hexagonal zinc sulfide, [0001] axis strained uniaxially by -3%; GGA-PBEsol (remark: without LO-TO splitting); highest Γ-point phonon frequency: 352 cm^-1 [experiment: unstrained ZnS (F-43m): highest zone-centre phonon 277 cm⁻¹ (Raman scattering at room temperature)]
TiAgIrRu in P3m1; GGA-PBEsol (remark: without LO-TO splitting); highest Γ-point phonon frequency: 244 cm^-1
GaLiSb in P63/mmc; GGA-PBEsol (remark: without LO-TO splitting); highest Γ-point phonon frequency: 318 cm^-1
L12 scandium trialuminide, under 10 GPa pressure; PBE+D2 (remark: without LO-TO splitting); highest Γ-point phonon frequency: 377 cm^-1
Nowotny–Juza lithium zinc arsenide, -3% equibiaxial strain in (001); GGA-PBEsol (remark: without LO-TO splitting); highest Γ-point phonon frequency: 361 cm^-1
WRe in Pm-3m; GGA-PBEsol (remark: without LO-TO splitting); highest Γ-point phonon frequency: 90 cm^-1
titanium dibromide in Fm-3m; CHGNet 0.3.0 (machine-learned potential) (remark: without LO-TO splitting); highest Γ-point phonon frequency: 150 cm^-1
MoSi2C3 in P3m1; PET-OMat-S (machine-learned potential) (remark: without LO-TO splitting); highest Γ-point phonon frequency: 800 cm^-1
rock-salt niobium carbide in Fm-3m, under 6 GPa pressure; MEAM (force field) (remark: without LO-TO splitting); highest Γ-point phonon frequency: 534 cm^-1 [experiment: NbC (Fm-3m) at ambient pressure: zone-centre TO phonon 17 THz (zone-centre optical mode, TO and LO not distinguished)]
GaBP2 in P-4m2; GGA-PBEsol (remark: without LO-TO splitting); highest Γ-point phonon frequency: 675 cm^-1
hexagonal close-packed ruthenium, under 4.5 GPa pressure; GFN1-xTB (tight binding) (remark: without LO-TO splitting); highest Γ-point phonon frequency: 219 cm^-1
BAlP2 in R3m; GGA-PBEsol (remark: without LO-TO splitting); highest Γ-point phonon frequency: 707 cm^-1